Calculated properties

monoclinic In2Rh2Sb (space group P21/m) / r²SCAN / total magnetic moment per atom: 0.0 Bohr magnetons per atom
orthorhombic MgNiO10Ti4 (space group Pmma) / HSE06 / calculated band gap E_g: 3.4 eV
CeTi14Sn4TcO40 (space group P-1) / r²SCAN / total magnetic moment per atom: 0.0 Bohr magnetons per atom
trigonal CLu2N2O2 (space group P-3m1) / G0W0 from r2SCAN / min. E_g^dir (G0W0, r2SCAN start): 5.92 eV / energy of the minimum direct gap above E_g in r²SCAN-based G₀W₀: 0.00 eV
Sc5Rh2 (space group C2/c), (311) surface / r²SCAN / electron work function: 3.0 eV
orthorhombic CFe2LuSi (space group Cmcm), compare: elements / RPBE / V_RPBE: 13.08 Å³/atom / energy of formation E_f at the RPBE level: -0.475 eV/atom / maximum local magnetic moment (RPBE): 0.71 Bohr magnetons
Cu6Sn5 (space group C2/c) / r²SCAN / cell volume per atom: 18 Å³/atom [measured: volume = 17.78 Å³/atom (diffraction)]
monoclinic ordered Ba1.5Sr0.5Ge (space group P21/m) / r²SCAN / calculated band gap E_g: 0.1 eV
orthorhombic CaGeRh2Si2Y2 (space group Cmcm) / r²SCAN / shear modulus G: 61 GPa / Young's modulus E: 151 GPa
cubic Ca3S4Sn (space group Pm-3m), (1 1 0) facet / r²SCAN / surface energy: 0.6 J/m²
orthorhombic GeHoPd2 (space group Pnma), (2 0 1) facet / r²SCAN / surface energy: 1.3 J/m²
trigonal CoTe3 (space group P-31m) / r2SCAN+rVV10 / cell volume per atom: 25 Å³/atom
ZnBe2Te3 (space group Cc) / r²SCAN / cell volume per atom: 24 Å³/atom
tetragonal PbSb3Y4 (space group I4/mmm) / r2SCAN+rVV10 / bulk modulus B: 64 GPa
rhombohedral Ba2NbNiO6 (space group R-3m) / r2SCAN+U / ρ: 6.56 g/cm^3 / decomposition energy (negative if stable): 63 meV/atom / electronic density of states at the Fermi level N(E_F): 0.26 per eV per atom
monoclinic AlBeF7Mg (space group P21/c) / r2SCAN+U, scaled to measurement / Mn²⁺ luminescence energy from r2SCAN+U: 2.42 eV
monoclinic AlBa4Cu4Mn (space group P21/m) / r2SCAN+rVV10 / enthalpy of formation: 0.0 eV/atom
trigonal C6NaNb9Se6 (space group P-31m) / r²SCAN / bulk modulus B: 74 GPa
monoclinic B2HfNiO6 (space group P2/c) / r2SCAN+U / calculated band gap E_g: 3.8 eV
sodalite-type tetracalcium trialuminate / r2SCAN, with faces that a learned potential relaxed and DFT didn't / nanoparticle formation energy ΔE_f at a size of 5 nm, using slab models relaxed only with a machine-learned interatomic potential: -3.105 eV/atom
Co2O3 (space group R-3c) / r2SCAN+U / enthalpy of formation: -1.2 eV/atom
rhombohedral B20CaMo4Sn3Zr8 (space group R-3m) / r²SCAN / ρ: 6.54 g/cm^3 / decomposition energy (negative if stable): 65 meV/atom / cohesive energy per atom: 6.45 eV/atom / electronic density of states at the Fermi level N(E_F): 0.21 per eV per atom
Y2AlRh2F15 (space group R-3c) / HSE06 / calculated band gap E_g: 3.9 eV
trigonal Al35P35Si2 (space group P3m1) / r²SCAN / shear modulus G: 50 GPa / Young's modulus E: 127 GPa
cubic AgSbO3 (silver antimonate) (space group F-43m), (3 1 1) facet / r²SCAN (remark: may be polar) / surface energy: 1.3 J/m²
monoclinic Ag2CaO4Zr (space group P2/c) / the study of doping limits (r2SCAN, against HSE06's band edges) / p-type Fermi level limit above E_v: 0.45 eV / n-type doping limit (E_CBM − E_F): 1.75 eV
tetragonal Pd6TiW (space group P4/mmm) / r²SCAN / enthalpy of formation: -0.3 eV/atom
cubic Pt3Sb4Zr3 (space group I-43d) / HSE06 / calculated E_g^dir: 1.37 eV
rhombohedral B4MgNa2 (space group R-3m), (0001) facet / r²SCAN / surface energy: 0.5 J/m²
trigonal BeNi2Si2 (space group P-3m1) / r²SCAN / enthalpy of formation: -0.5 eV/atom
Ca4SnSe5 (space group I4/m) / r2SCAN+rVV10 / enthalpy of formation: -1.9 eV/atom
tetragonal BaIr2P4 (space group I4/mmm) / r²SCAN / enthalpy of formation: -0.8 eV/atom